Simulation summary

According to DFT-PBEsol, a (001) slab of Cu (about 11 Å thick) (remark: doubtful) has a DOS within ~0.2 eV of EF of 0.292 states/eV per atom.
At the DFT-PBEsol level, the (10-10) face of hexagonal ordered Sn0.5Ge0.5 in P63mc (3.7 Å film, hydrogen-capped) shows an E_vac − E_CBM of 3.53 eV.
At the HSE06@PBE level, an isolated sheet of orthorhombic SnSe in Pnma (1 layer) (remark: doubtful) shows a theoretical band gap of 1.43 eV. When SnSe (alpha phase, Pnma) is measured, the band gap is 1.4 eV (few layers, film, 6 layers, 4.2 K, scanning tunneling spectroscopy).
According to DFT (LDA), orthorhombic Cs3Rb3Au2Ge8 in Pmm2 has a heat of formation of -0.33 eV/atom.